Computed values

HSEsol gives SrCrO4 (space group P21/c) a V/N of 13.9 Å³ per atom. Measurements on SrCrO4 (P21/c) find a volume of 14.26 Å³/atom (diffraction).
SCAN gives tetragonal LiYF4 a V/N of 11.8 Å³ per atom. In the lab, it shows a volume of 11.93 Å³/atom (diffraction).
RPBE predicts that chalcopyrite AgInTe2 has a V/N of 36.7 Å³ per atom. In experiments on AgInTe2 (I-42d), the volume is 33.02 Å³/atom (diffraction).
RPBE predicts that β-K2CrO4 (remark: it relaxed far from the starting structure) has a V/N of 19.8 Å³ per atom. Experimentally, K2CrO4 (Pnma) has a volume of 16.84 Å³/atom (diffraction).